Computed values

Formula; Symmetry; Case; measured; Theory; Remark; Result
TaLi2SbO6; P4/m, tetragonal; -; -; GGA-PBE; -; "D_calc 5.927 g/cc; average nearest-neighbour interatomic distance 2.064 Å; unit-cell parameter a 5.413 Å; c-axis lattice parameter 3.945 Å; average distance from the Sb site to its 6 nearest neighbors 1.986 Å"
cubic SnBaO3; Pm-3m, cubic; ε_[001] = -0.5%, uniaxial; -; GGA-PBEsol; -; "total energy per atom referenced to zero strain 0.329 meV/atom; tension-positive uniaxial stress -1.256 GPa"
HfO2; Pca21; -; HfO2 (monoclinic, P21/c): smallest direct gap = 5.61 eV (powder, 300 K, diffuse reflectance); GW (G0W0 from PBE); -; computed minimum direct band gap 6.295 eV
Mo3TiS8; P-6m2, hexagonal; -; -; PBE+D3(BJ); -; "D_calc 4.691 g/cc; average nearest-neighbour interatomic distance 2.403 Å; unit-cell parameter a 3.182 Å; c-axis lattice parameter 23.90 Å; average distance from the Ti site to its 6 nearest neighbors 2.396 Å"
NbSnS4; -; sheet; -; GGA-PBE; -; work function Φ 5.67 eV
Ca2GaPb; Amm2; -; -; rev-vdW-DF2; -; computed VBM–CBM gap 0.00 eV
InYS2Cl2; -; two-dimensional crystal; -; GLLB-SC; -; hole effective mass mh* harmonically averaged over directions 1.327 m₀
AlSnCoRu; P4mm, tetragonal; +1% (001) biaxial strain; -; GGA-PBE; -; "DOS near EF (about ±0.2 eV) 0.362 states/eV per atom; spin polarization around the Fermi energy 3.09 %; maximum atom-resolved spin moment 0.521 Bohr magnetons; total energy per atom referenced to zero strain 2.672 meV/atom; half-trace of the in-plane stress tensor (compression negative) 2.965 GPa"
PbNa2O2; C2/c, monoclinic; -; -; vdW-DF2; doubtful; hole effective mass mh* harmonically averaged over directions 6.979 m₀
Ba2HfZrO6; P4/mmm; -1.6% biaxial strain in the (110) plane; -; GGA-PBEsol; -; "unit-cell parameter a 4.154 Å; c-axis lattice parameter 8.197 Å; D_calc 7.521 g/cc; average nearest-neighbour interatomic distance 2.227 Å; shortest bond length from Ba to its first coordination sphere 2.897 Å; distance from Ba to its farthest first-shell neighbor 2.977 Å"
hcp Tm; P63/mmc; -1.5% biaxial strain in the (0001) plane; "unstrained Tm (P63/mmc): density = 9.32 g/cm³; unstrained Tm (hcp, P63/mmc): a = 3.54, c = 5.56 Å (298 K)"; DFT-LDA; -; "unit-cell parameter a 3.358 Å; c-axis lattice parameter 5.620 Å; D_calc 10.22 g/cc; average nearest-neighbour interatomic distance 3.358 Å; shortest bond length from Tm to its first coordination sphere 3.358 Å; distance from Tm to its farthest first-shell neighbor 3.414 Å"
ScAlNb2O8; Cm; -; -; rSCAN; doubtful: it includes the strain energy of another functional's geometry; formation energy per atom -3.14 eV atom⁻¹
WTiSi2; P-6m2; -; -; GGA-PBE; -; ΘD (elastic) 431.1 K
MoWSi4; P2, monoclinic; +3% (001) biaxial strain; -; PET-OMat-S (machine-learned potential); -; volume per atom 14.1 Å3/atom
VSe2; -; two-dimensional crystal, lattice fixed to that of TaSe2; -; PW91; -; maximum atom-resolved spin moment 1.115 Bohr magnetons
PtCoFe2; Cmmm, orthorhombic; -; -; EAM (force field); -; volume per atom 11.9 Å3/atom